Calculated properties

PbSi$_{2}$Se$_{2}$ (P-3m1, no. 164); r2SCAN+rVV10; density 5.44 g/cm³; energy above competing phases 170 meV/atom; cohesive energy 3.89 eV/atom
CaTe$_{2}$ (Pnnm, no. 58); DFT-r2SCAN; density 4.39 g/cm³; energy above competing phases 109 meV/atom; cohesive energy 3.38 eV/atom
Ba$_{3}$BiO (Pm-3m, no. 221); r2SCAN+rVV10; formation energy -1.75 eV per atom
Al$_{2}$Si$_{7}$C$_{7}$N$_{2}$ (P3m1, no. 156); DFT-r2SCAN; formation energy -0.57 eV per atom
Zr$_{3}$Cu$_{5}$ZnIn (R3m, no. 160); DFT-r2SCAN; volume 15.9 Å³ per atom
Cu$_{3}$O$_{2}$(BO$_{3}$) (P2$_{1}$/c, no. 14); Boltzmann equation in r2SCAN+U; share of the lattice thermal conductivity that is tunnelling between modes at 300 K by the Boltzmann equation in r2SCAN+U 12.18 %; mean width of the phonons, as a share of their frequency, at 300 K by the Boltzmann equation in r2SCAN+U 1.60 %
Sr3Pt3As2 (R-3m); DFT-HSE06; formation energy -1.00 eV per atom
Pd$_{3}$Pt$_{5}$Se$_{8}$ (P2/m, no. 10); DFT-HSE06; magnetic moment 0.00 μB per atom
Be8BC3 (Pm-3m), spin-orbit: if heavy; DFT-r2SCAN; phonon-limited resistivity at 300 K along the best direction in r2SCAN, with any correction for spin-orbit coupling 9.61 μΩ cm; ratio of the highest to the lowest resistivity by direction in r2SCAN, with any correction for spin-orbit coupling 1.00; phonon-limited resistivity at 77 K by Ziman's formula in r2SCAN, with any correction for spin-orbit coupling 0.08 μΩ cm; rise of the phonon-limited resistivity with temperature at 300 K 0.685 % per K; Drude lifetime of the electrons at 300 K in r2SCAN, with any correction for spin-orbit coupling 20.3 fs; plasma energy in r2SCAN, with any correction for spin-orbit coupling 5.01 eV
BaCuO$_{2}$ (barium cuprate) (Cmcm, no. 63); r2SCAN+U with independent particles and r2SCAN+U's gap, where absorption reaches 1 per μm; photon energy at which absorption reaches 1 per μm 1.66 eV
K$_{6}$MgBr$_{8}$ (Fm-3m, no. 225); DFT-r2SCAN; electronic permittivity by r2SCAN 2.41
Li$_{2}$Te (lithium telluride) (P6$_{3}$/mmc, no. 194); r2SCAN+D4; calculated band gap 2.52 eV
Cu(CO)(PF6) (P213), (110)-oriented surface; r2SCAN+U+rVV10; ionization energy 7.91 eV
Cd2ZnO3 (Cmc21); HSE06+D3; formation energy -1.18 eV per atom
La$_{2}$Cu$_{2}$O$_{5}$ (Pna2$_{1}$, no. 33), temperature: 300; Boltzmann equation in r2SCAN+U (remark: without scattering by spins); mean lattice thermal conductivity at 300 K by the Boltzmann equation in r2SCAN+U 4.88 W/(m K); lattice thermal conductivity in its worst direction at 300 K by the Boltzmann equation in r2SCAN+U 4.19 W/(m K); ratio of the best direction's lattice thermal conductivity to the worst's at 300 K by the Boltzmann equation in r2SCAN+U 1.43
MgSc$_{2}$ZrN$_{4}$ (P4/mmm, no. 123); DFT-r2SCAN; magnetic moment 0.00 μB per atom
ZnSb$_{2}$ (I4$_{1}$22, no. 98); Boltzmann equation in r2SCAN+rVV10 (remark: without scattering by electrons); ratio of the best direction's lattice thermal conductivity to the worst's at 300 K by the Boltzmann equation in r2SCAN 1.36; lattice thermal conductivity in its worst direction at 300 K by the Boltzmann equation in r2SCAN 1.96 W/(m K); mean lattice thermal conductivity at 300 K by the Boltzmann equation in r2SCAN 2.19 W/(m K)
Ag4Sn3 (R-3m); DFT-PBEsol; magnetic moment 0.00 μB per atom
NaLaFe$_{6}$Pt$_{2}$Sb$_{24}$ (10-11) (R-3, no. 148), spin-unpolarized; DFT-r2SCAN (remark: may be polar); surface energy 0.87 J/m²
KSbO2 (Pbcm), gap: G0W0; derived from HSE06, and from the Bethe-Salpeter equation (on r2SCAN's bands, from G0W0's gap), with any spin-orbit correction; photon energy of the first bright exciton, with its try's spin-orbit shift 3.68 eV
Sc$_{3}$InS$_{6}$ (R3, no. 146); AMSET without the carriers' screening of phonons (r2SCAN's bands fitted to HSE06's, with spin-orbit coupling); mobility of holes at 900 K by AMSET 3 cm²/(V s); peak power factor with holes at 900 K by AMSET 6.5 μW/(cm K²); Seebeck coefficient with 10¹⁹ holes per cm³ at 900 K by AMSET 505 μV/K; peak figure of merit with holes at 900 K for an assumed lattice 0.45; mobility of holes at 900 K by AMSET along the second-best axis 2 cm²/(V s); rate at which polar phonons scatter holes in the pure crystal at 900 K 425.7 per ps
Mg$_{2}$MoN$_{3}$ (Cmcm, no. 63), double counting: following, bands: r2scan, kelvin: 600, wavelength: 633; r2SCAN+DMFT at 600 K with no U on the anions, paramagnetic; energy of the lowest plasmon by DMFT, for the best-conducting or the mean polarisation 1.52 eV
Ta$_{3}$Mo$_{4}$Re$_{2}$Fe (P4/mmm, no. 123); DFT-r2SCAN; formation energy -0.14 eV per atom
AlSBr (Pna21); HSE06+D3; highest vibration at Γ, without the longitudinal shift, in HSE06 607 cm⁻¹; share of the strongest infrared line in the strength of all, in HSE06 44 %; strength of the strongest infrared line in HSE06 363 km/mol per formula unit; strength per volume of all the infrared lines in HSE06 10.08 km/mol per Å³; frequency of the strongest infrared line in HSE06 507 cm⁻¹
BC$_{2}$N (R3m, no. 160); DFT-HSE06; calculated band gap 5.01 eV; vs measured: BC2N (phase not stated): band gap = 2.0 eV
Li2Si2O5 (Pbcn); DFT-r2SCAN; lattice thermal conductivity along a at 300 K by the Boltzmann equation in r2SCAN 7.63 W/(m K); lattice thermal conductivity along b at 300 K by the Boltzmann equation in r2SCAN 9.57 W/(m K); lattice thermal conductivity along c at 300 K by the Boltzmann equation in r2SCAN 6.78 W/(m K); free path beyond which half of the heat is carried at 300 K by the Boltzmann equation in r2SCAN 48.6 nm; mean lattice thermal conductivity with one isotope of each element at 300 K by the Boltzmann equation in r2SCAN 8.12 W/(m K); share of the heat-carrying phonons' scattering that is by four-phonon collisions at 300 K by the Boltzmann equation in r2SCAN 15.6 %
W3O5NH (P31m); r2SCAN+U; density 9.20 g/cm³; energy above competing phases 93 meV/atom
YAlO3 (Pnma); DFT-r2SCAN; volume 10.2 Å³ per atom; vs measured: YAlO3 (P63/mmc): volume = 12.34 Å³/atom (diffraction)
ordered Hf$_{0.75}$Ti$_{0.25}$O$_{2}$ (P-43m, no. 215); DFT-PBEsol; electronic permittivity 5.55; lowest optical vibration at Γ 102 cm⁻¹; highest vibration at Γ, with the longitudinal shift 742 cm⁻¹; mean frequency of the polar vibrations 178 cm⁻¹
willemite-type zinc germanate; DFT-r2SCAN; magnetic moment 0.00 μB per atom
Hf2ZrO3 (P-62m), temperature: 300; Boltzmann equation in the hybrid HSE06; mean width of the phonons, as a share of their frequency, at 300 K by the Boltzmann equation in HSE06 0.42 %; share of the lattice thermal conductivity that is tunnelling between modes at 300 K by the Boltzmann equation in HSE06 0.96 %
FeSbO4 (I41md); r2SCAN+U, with HSE06's ε∞; highest vibration at Γ, with the longitudinal shift 773 cm⁻¹